Calculated properties

With HSE06@PBE, we obtain for YNbO4 (#4) a theoretical widest gap near the Fermi level of 4.586 eV and a theoretical gap between filled and empty levels of 4.586 eV. As measured, YNbO4 (C2/c) has an optical gap of 4.4 eV (at an unstated temperature, from Tauc plots of transmittance, on a single crystal).